Calculated properties

As4Na2SnZn3 in No. 8
functional: HSE06
calculated least direct gap: 0.27 eV
calculated band gap with spin-orbit coupling: 0.21 eV

O10Sn3Ti2 in No. 35
functional: HSE06
calculated least direct gap: 3.65 eV
calculated band gap with spin-orbit coupling: 3.65 eV
density: 5.98 g/cm³
energy above competing phases: 39 meV/atom

Li2N2Sn in No. 122
functional: HSE06
calculated least direct gap: 2.27 eV
calculated band gap with spin-orbit coupling: 2.27 eV

Ba2ZnO3 in C2/c
functional: HSE06
calculated least direct gap: 4.42 eV
calculated band gap with spin-orbit coupling: 4.40 eV

Br4NbRbS in No. 5
functional: HSE06
calculated least direct gap: 2.83 eV
calculated band gap with spin-orbit coupling: 2.67 eV

MgO7S2 in No. 2
functional: HSE06
calculated least direct gap: 7.92 eV

Gd3O6Sc in No. 206
functional: HSE06
calculated least direct gap: 4.92 eV

La3O3Se in C2/m
functional: r2SCAN
calculated least direct gap: 0.37 eV

Bi3LaS6 in No. 11
functional: HSE06
calculated least direct gap: 2.03 eV
calculated band gap with spin-orbit coupling: 1.35 eV

AgErTe2 in No. 113
functional: HSE06
remark: 4f levels left out
calculated least direct gap: 1.43 eV

HMn3O6 in No. 8
functional: r2SCAN
calculated least direct gap: 0.75 eV

CdTiO3 in Pna21
functional: HSE06
calculated least direct gap: 3.98 eV
expt.: CdTiO3 (Pnma): band gap = 2.8 eV (powder, diffuse reflectance)